First-principles data

Calculations on K2Ac3Te4 (P-3m1) with DFT-r2SCAN yield an atomic volume of 44.4 Å³ per atom.
Calculations on Cu2ZnO4 (I41/a, #88) with DFT-r2SCAN yield an atomic volume of 9.7 Å³ per atom.
With DFT-r2SCAN, we obtain for BaMn2P2 (I4/mmm, #139) an atomic volume of 21.3 Å³ per atom. When it is measured, the volume is 21.29 Å³/atom (diffraction).
With r2SCAN+U, we obtain for Tl3MoBr5 (C2/m, #12) an atomic volume of 36.3 Å³ per atom.
With DFT-PBE, we obtain for Li4EuTe3 (R-3m, #166) an atomic volume of 26.2 Å³ per atom.
With DFT-r2SCAN, we obtain for Hf2OsB2 (P4/mbm, #127) a density of 14.80 g/cm^3, a cohesive energy of the solid of 7.54 eV/atom and a DOS at E_F of 0.20 per eV per atom.
With r2SCAN+U, we obtain for Cu4Mn3O8 (I4/mmm, #139) a density of 4.71 g/cm^3, an E_hull (compound itself excluded from the hull) of 120 meV atom⁻¹ and a DOS at E_F of 0.03 per eV per atom.
Calculations on K2HgGeSe4 (I-42m, #121) with DFT-HSE06 yield a computed band gap of 2.43 eV.
Calculations on LiNiCl3 (Fddd, #70) with r2SCAN+U yield a largest local moment of 1.68 μ_B, a saturation magnetisation μ_0M_s of 0.24 T and an energy by which FM order is favored over the best competing order of 1.9 meV per magnetic atom.
Calculations on PbSnMo2S6 (P1, #1) with r2SCAN+rVV10 yield a net magnetic moment μ of 0.00 μB per atom.
Calculations on K3Bi2O2F5 (I4/mmm) with DD-r2SCANH with spin-orbit coupling yield an E_g^dir − E_g (DD-r2SCANH) of 0.02 eV.
Calculations on Sr2HgWO6 (I4/m, #87) with r2SCAN+rVV10 yield a density of 7.83 g/cm^3, an E_hull (compound itself excluded from the hull) of 87 meV atom⁻¹ and a cohesive energy of the solid of 5.44 eV/atom.
With DFT-r2SCAN, we obtain for TcMn2C (Pnma, #62) an atomic volume of 11.2 Å³ per atom.
Calculations on YCuGa (Imm2, #44) with DFT-r2SCAN yield a density of 6.53 g/cm^3, an E_hull (compound itself excluded from the hull) of -38 meV atom⁻¹, a cohesive energy of the solid of 4.20 eV/atom and a DOS at E_F of 0.41 per eV per atom.
Calculations on ZnRhF6 (R-3, #148) with DFT-r2SCAN (remark: the magnetic order is undecided) yield a largest local moment of 0.58 μ_B, a saturation magnetisation μ_0M_s of 0.12 T and an energy by which FM order is favored over the best competing order of 0.0 meV per magnetic atom.
Calculations on Zn2FeWO6 (P1, #1) with r2SCAN+U yield a formation energy of -1.85 eV/atom.
Calculations on Sr2LuNbO6 double perovskite with GW (G0W0 from r2SCAN) yield a computed band gap of 5.30 eV.
With r2SCAN+rVV10, we obtain for SrAl2Se4 (Cccm, #66) a density of 4.09 g/cm^3 and a cohesive energy of the solid of 4.36 eV/atom.
With DFT-HSE06, we obtain for ZnCl2 (Pna21) a computed direct gap E_g^dir of 5.59 eV.
With DFT-r2SCAN, we obtain for CuAu7 (R3, #146) a density of 17.42 g/cm^3, an E_hull (compound itself excluded from the hull) of 52 meV atom⁻¹ and a DOS at E_F of 0.33 per eV per atom.
Calculations on V4Os3Si (Im-3m, #229) with DFT-r2SCAN yield a net magnetic moment μ of 0.61 μB per atom.
With r2SCAN+rVV10, we obtain for MgWTe2Cl2 (P3m1, #156) a density of 6.07 g/cm^3, an E_hull (compound itself excluded from the hull) of 28 meV atom⁻¹ and a cohesive energy of the solid of 4.09 eV/atom.
With r2SCAN+rVV10, we obtain for CaLaCuSe2S (Cmcm, #63) a density of 5.34 g/cm^3, an E_hull (compound itself excluded from the hull) of 2 meV atom⁻¹ and a cohesive energy of the solid of 5.04 eV/atom.
With PET-MAD, harmonic (on a structure that the potential relaxed and DFT didn't), we obtain for Au2ICl3 (P3112, #151) a minimum optical mode frequency at Γ from a machine-learning force field (MLFF, imaginary modes negative) of 16 1/cm, an ω_max(Γ) (MLIP, no LO-TO splitting) of 346 1/cm, a MLIP-predicted frequency of the softest cell-doubling mode (negative for an unstable mode) of 9 1/cm, a most negative phonon frequency (MLIP, 0 if no imaginary modes) of 0 1/cm, a phonon ω_max (MLIP) of 346 1/cm and a mean phonon frequency ⟨ω⟩ (MLIP) of 129 1/cm.